Simulation summary

Compound	Space group	Functional	Result	lab value
ZrNb₄ intermetallic	I4/m, no. 87	DFT-r2SCAN	crystal density 8.10 g cm⁻³; E_coh 6.21 eV/atom; electronic density of states at the Fermi level N(EF) 1.407 per eV per atom	-
Li₂TeO₄	P4₁22, no. 91	DFT-r2SCAN	volume per atom 11 Å3/atom	volume 10.82 Å³/atom (diffraction)
ScCu₃Al₂ intermetallic	P6₃/mmc, no. 194	DFT-r2SCAN	rigidity modulus 68 GPa; tensile modulus 172 GPa	-
(011) CuAsSe surface	Pnma, no. 62	DFT-r2SCAN	workfunction 5.1 eV	-